Simulation summary

We ran PBE on Ga5AlAs6 (Cm) (+0.75% equibiaxial strain in (001)) and found that its calculated band-gap energy is 0.26 eV.

We ran WC on a sheet of C (+0.8% biaxial strain in its plane) and found that its lowest optical phonon frequency at Γ (imaginary shown as negative) is 878.5 cm^-1.

We ran MACE-MPA-0 (machine-learned potential) on ordered Ge0.5625Si0.4375 (P3m1) (+0.5% equibiaxial strain in (10-10)) and found that its mean atomic volume is 22.2 Å3/atom.

We ran LDA on ordered In0.25Ga0.25Al0.5P (Pm) (+2.25% shear, axes [001] and [100]) and found that its calculated band-gap energy is 1.20 eV.

We ran PBE on NbW (Pm-3m) (at p = 12 GPa) and found that its mean atomic volume is 16.2 Å3/atom.

When pyrochlore La2Ti2O7 is calculated with PET-OMAD-S (machine-learned potential), the mean atomic volume is 12.8 Å3/atom. Experimentally, La2Ti2O7 (P21) has a volume of 12.65 Å³/atom (diffraction).

When AlB3N3Sb (Pmm2) is calculated with TPSS (remark: doubtful: it includes the strain energy of another functional's geometry), the formation energy per atom is 0.06 eV per atom.

When Ti3VC2N2 (Cm) (-3.6% biaxial strain parallel to (001), zero out-of-plane strain) is calculated with PET-MAD-S 1.6 (machine-learned potential), the E_strain is 56.27 meV atom⁻¹ and the mean in-plane stress σ∥ (positive = tensile) is -28.18 GPa.

When LiInO2 (P4/nmm) is calculated with LDA, the electron effective mass m* is 0.42 mₑ.

We ran LDA on AgNiCu2 (R-3m) and found that its electronic DOS in a window of about ±0.2 eV centered on the Fermi energy is 0.540 states/eV per atom and its average Fermi velocity is 5.408 10⁵ m/s.

When AuZn3 (P-6m2) is calculated with MACE-MPA-0 (machine-learned potential), the formation energy per atom is -0.07 eV per atom. Measurements on AuZn3 (Pm-3n) find a formation enthalpy of -93.8 kJ/mol (298 K).

When Cu2MgSiO4 (P-3m1) is calculated with r2SCAN (remark: doubtful), the electronic DOS in a window of about ±0.2 eV centered on the Fermi energy is 0.337 states/eV per atom.

We ran LDA on ordered NaBiS1.5Se0.5 (Imm2) (uniaxially strained by -1.6% along [001]) and found that its E_strain is 1.763 meV atom⁻¹ and its σ (uniaxial, tension positive) is -1.559 GPa.

We ran PBEsol on a nanosheet of SnO and found that its average two-dimensional elastic modulus E2D is 25.84 N/m.

We ran r2SCAN+D3(BJ) on Hf3ZrSe8 (C2/m) (-1% biaxial strain in the (100) plane) and found that its mean atomic volume is 24.8 Å3/atom.

We ran r2SCAN on a nanosheet of ordered AlSe0.5S0.5 (cell parameters taken from Ga2SeS) and found that its electron affinity is 3.87 eV.